Simulation summary

We ran PET-MAD-S 1.6 (machine-learned potential) on InHgCsBr₆ [P312, No. 149] and found that its volume is 39.9 Å³/atom.
When SnNb2O6 [C2/c] (-1.2% uniaxial strain along [100]) is calculated with r²SCAN, the volume is 13.0 Å³/atom. As measured, unstrained SnNb2O6 (C2/c) has a volume of 12.87 Å³/atom (diffraction).
When NiSr₂BaO₄ [C2/c, No. 15] is calculated with r2SCAN+rVV10, the theoretical band-gap energy is 1.16 eV.
When CoMn [Pmma, No. 51] ((001)-plane biaxial strain: -0.5%) is calculated with r²SCAN, the unit cell dimension a is 3.872 angstrom, the length of lattice vector b is 2.400 angstrom, the lattice constant c is 4.300 angstrom, the volumetric mass density is 9.463 g/cm3, the mean nearest-neighbor separation is 2.386 angstrom and the minimum distance from Co to its nearest neighbors is 2.389 angstrom.